First-principles data

r²SCAN run on YCd₂SbO₆ (R3, No. 146), Mo_Sb defect, substituted fraction x = 1/4 finished: substitution energy = -0.7 eV
GGA-PBEsol run on Zr2Co2Au (P4/mbm), (100) surface, 3.4 Å film finished: work function = 3.8 eV
PET-OMAD-S (machine-learned potential) run on 2H delafossite copper aluminum dioxide finished: volume = 10 Å³ per atom [experiment: volume 9.99 Å³/atom (diffraction)]
HISS+SOC run on BeCu2I4 (I-42m), (101) surface, 21.0 Å film finished: calculated smallest direct gap = 4.082 eV
GGA-PBEsol run on CuIn₂AsTe₂ (F222, No. 22) (remark: doubtful: it relaxed to a cell whose proportions differ from the given one's by over 8%) finished: volume = 29 Å³ per atom
SOGGA run on RbNiInCl6 (P312), (11-20) surface, 9.5 Å film finished: net moment = 0.2 μB per atom
HISS run on TaAs2 (C2/m), (010) surface, 6.7 Å film (remark: doubtful) finished: work function = 4.9 eV
PBEsol+DMFT run on AuNiBi₂ (P3̄m1, No. 164), Bi_Ni⁰ defect, 36-site supercell finished: largest lasting moment of a d shell in the paramagnet = 0.054 μB, largest instantaneous moment of a d shell = 0.951 μB
rMS-RPBEl run on Hf2CoN2 (I4/mmm), (001) surface, 5.8 Å film (remark: doubtful: it includes the strain energy of another functional's geometry) finished: surface energy = 1.1 J/m²
r²SCAN run on V5Si (Cmmm), (010) surface, 12.2 Å film finished: mean distance to the nearest neighbour = 2.514 Å, distance between the film's outermost nuclei = 10.12 Å, shortest distance between two atoms = 2.429 Å
r²SCAN run on A15 V₃Pd (Pm3̄n, No. 223), As_V defect, substituted fraction x = 1/24 finished: substitution energy = -0.4 eV
GGA-PBEsol run on LaPbSbO₆ (P312, No. 149) finished: calculated band gap = 2.2 eV
HISS run on La₃Pt₂NiSn₃, (101̄0) surface slab, thickness ≈ 13 Å, indices referred to the ordered cell finished: work function = 2.8 eV
GGA-PBEsol run on Ti4In, (010) film, about 8 Å thick ({001} on the underlying tetragonal axes), with Tl for the outermost In finished: mean distance to the nearest neighbour = 2.790 Å, height between the outermost atoms = 6.413 Å, distance from a replaced site to the nearest atom of the rest of the film = 3.060 Å
DFT-LDA run on ordered InP₀.₂₅As₀.₂₅Sb₀.₅ (P4̄m2, No. 115), Ge_Sb defect, substituted fraction x = 1/8 (remark: doubtful: it includes the strain energy of another functional's geometry) finished: substitution energy = 0.7 eV
r²SCAN run on Ta₃V₃O₁₃ (Cm, No. 8), N_O defect (site 12 of 13), substituted fraction x = 1/26 finished: net spin moment of the cell = 7 μB, largest spin moment on one atom = 1.382 μB
r2SCAN+SOC run on Y6PdCu5 (Cmmm), (010) surface, 7.3 Å film finished: work function = 3.2 eV
PET-OMat-S (machine-learned potential) run on Ta2Co3 (Fdd2) finished: shear modulus (Hill average) = 62.42 GPa, Young's modulus (Hill average) = 171.1 GPa, Poisson's ratio (Hill average) = 0.370, longitudinal speed of sound in a polycrystal = 4.771 km/s, transverse speed of sound in a polycrystal = 2.165 km/s, elastic Debye temperature = 305.7 K
r2SCAN+SOC run on Ti₂MoPd (Fm3̄m, No. 225), (110) facet, t_film = 6.6 Å finished: surface energy = 2.4 J/m²
PET-OMat-S (machine-learned potential) run on Y2ZnSn (P21/m), (010) surface, 4.2 Å film finished: surface energy = 1.0 J/m²
r²SCAN run on VS (vanadium(II) sulfide) (P6̄m2, No. 187) finished: density of states within about 0.4 eV of the Fermi level = 0.689 states/eV per atom
HSE run on MnCo5 (P4/mmm), (110) surface, 3.4 Å film finished: calculated band gap = 0.0 eV
rVV10 run on W₂VSnS₈ (Cm, No. 8), Cr_W defect (site 1 of 2), substituted fraction x = 1/4 (remark: doubtful) finished: substitution energy = 0.5 eV
DFT-LDA run on W2RuNi (P4/mmm) finished: density of states within about 0.4 eV of the Fermi level = 0.621 states/eV per atom
GGA-PBEsol run on BaPtGa₃, (100) surface slab, thickness ≈ 11 Å finished: lattice constant a = 4.473 Å, lattice constant b = 10.62 Å, mean distance to the nearest neighbour = 2.694 Å, height between the outermost atoms = 9.201 Å
HSE run on InAl₂As₃ (Cmc2₁, No. 36) finished: lattice constant a = 12.31 Å, lattice constant b = 7.109 Å, lattice constant c = 6.741 Å, density = 4.433 g/cm³, mean distance to the nearest neighbour = 2.486 Å, shortest distance between two atoms = 2.454 Å
r²SCAN run on Zr2VCN2 (P3m1), Mo substituting for V, 1 in 4 (remark: doubtful: it includes the strain energy of another functional's geometry) finished: substitution energy = 1.1 eV
r²SCAN run on ScPd₂Cu (I4/mmm, No. 139), (100) facet, t_film = 8.0 Å (remark: doubtful) finished: density of states within about 0.2 eV of the Fermi level = 0.476 states/eV per atom
WC run on LiSc₂NbO₆ (R3, No. 146), V_Nb⁰ defect, 40-site supercell finished: net spin moment of the cell = 5 μB, largest spin moment on one atom = 0.733 μB
GGA-PBEsol run on SrLa₂ (I4/mmm, No. 139), (110) facet, t_film = 13.2 Å finished: work function = 2.8 eV
optPBE-vdW run on CmCl3 (P63/m) (remark: doubtful: it includes the strain energy of another functional's geometry) finished: energy of formation = -2.4 eV per atom
HSE run on HCoOCl (P6₃mc, No. 186), (112̄0) facet, t_film = 8.2 Å finished: net moment = 0.8 μB per atom